{"compound": "CeNi4Si", "space_group": "Cmmm", "system": "-1.5% biaxial strain in the (001) plane", "method": "GGA-PBE", "cell volume per atom [Å3/atom]": 13.7}
{"compound": "AuLiBr2", "space_group": "R-3m", "method": "PET-OMat-S (machine-learned potential)", "cell volume per atom [Å3/atom]": 23.3}
{"compound": "VTi2HfSi4", "space_group": "Pmm2", "system": "under an applied pressure of 8 GPa", "method": "GGA-PBEsol", "cell volume per atom [Å3/atom]": 14.0}
{"compound": "C11b CuHf2", "method": "GGA-PBEsol", "cell volume per atom [Å3/atom]": 18.0, "experimental value": "volume 18.64 Å³/atom (diffraction)"}
{"compound": "ReIrLi2O6", "space_group": "R-3", "method": "GGA-PBE", "cell volume per atom [Å3/atom]": 10.2}
{"compound": "cubic perovskite lanthanum aluminate", "method": "GGA-PBEsol", "cell volume per atom [Å3/atom]": 10.8, "experimental value": "volume 11.08 Å³/atom (diffraction)"}
{"compound": "HgCdS2", "space_group": "P3m1", "system": "P3m1 ordered phase, 33% dissimilar pairs", "method": "GGA-PBEsol", "cell volume per atom [Å3/atom]": 25.1}
{"compound": "tetragonal Ni3Ta", "method": "SevenNet-l3i5 (machine-learned potential)", "cell volume per atom [Å3/atom]": 12.4, "experimental value": "volume 12.26 Å³/atom (diffraction)"}
{"compound": "ZnSnO2", "space_group": "P4mm", "method": "optB88-vdW", "cell volume per atom [Å3/atom]": 17.4}
{"compound": "In5B2P4As3", "space_group": "R3m", "method": "GFN1-xTB (tight binding)", "cell volume per atom [Å3/atom]": 22.9}
{"compound": "MoW2SnS8", "space_group": "P3m1", "system": "[11-20] axis strained uniaxially by -3%", "method": "GFN1-xTB (tight binding)", "remark": "doubtful: it relaxed to a cell whose proportions differ from the given one's by over 8%", "cell volume per atom [Å3/atom]": 16.7}
{"compound": "NiZnN2Cl2", "space_group": "Amm2", "system": "at 4 GPa", "method": "rev-vdW-DF2", "cell volume per atom [Å3/atom]": 14.1}
{"compound": "PdBa4O6", "space_group": "R-3c", "system": "(10-10) biaxial strain, ε = +1.6%", "method": "r²SCAN", "cell volume per atom [Å3/atom]": 17.8}
{"compound": "Bi2K", "space_group": "Fd-3m", "system": "(001) biaxial strain, ε = +1.2%", "method": "r²SCAN", "remark": "doubtful: the k-mesh, or the interpolation on it, may be too coarse", "cell volume per atom [Å3/atom]": 36.2}
{"compound": "ZnCaCs2Br6", "space_group": "Fm-3m", "method": "PET-OMat-S+D3(BJ) (machine-learned potential)", "cell volume per atom [Å3/atom]": 33.0}
{"compound": "WZrN2", "space_group": "P-3m1", "method": "GGA-PBE", "cell volume per atom [Å3/atom]": 11.2}
{"compound": "sodium bismuth sulfide (NaBiS2)", "space_group": "R-3m", "method": "PBE+D3(BJ)", "cell volume per atom [Å3/atom]": 23.2}
{"compound": "InSbTe3", "space_group": "Cc", "method": "GGA-PBE", "cell volume per atom [Å3/atom]": 38.5}
{"compound": "B19 MoIr", "space_group": "Pmma", "system": "+1% uniaxial strain along [010]", "method": "r²SCAN", "cell volume per atom [Å3/atom]": 14.9, "experimental value": "unstrained MoIr (Pmma): volume 14.64 Å³/atom (diffraction)"}
{"compound": "TaNbC2", "space_group": "P-6", "system": "-0.8% biaxial strain in the (0001) plane", "method": "PET-MAD-S 1.6 (machine-learned potential)", "cell volume per atom [Å3/atom]": 12.1}
{"compound": "MoW3S2Se6", "space_group": "P3m1", "method": "GFN1-xTB (tight binding)", "cell volume per atom [Å3/atom]": 18.5}
{"compound": "Co3Mn5", "space_group": "Im-3m", "method": "GGA-PBEsol", "remark": "doubtful", "cell volume per atom [Å3/atom]": 11.2}
{"compound": "Ge5S2Se3", "space_group": "C2/m", "method": "MACE-MPA-0 (machine-learned potential)", "cell volume per atom [Å3/atom]": 21.7}
{"compound": "ZnCdMg2O4", "space_group": "Imm2", "method": "GGA-PBE", "cell volume per atom [Å3/atom]": 11.0}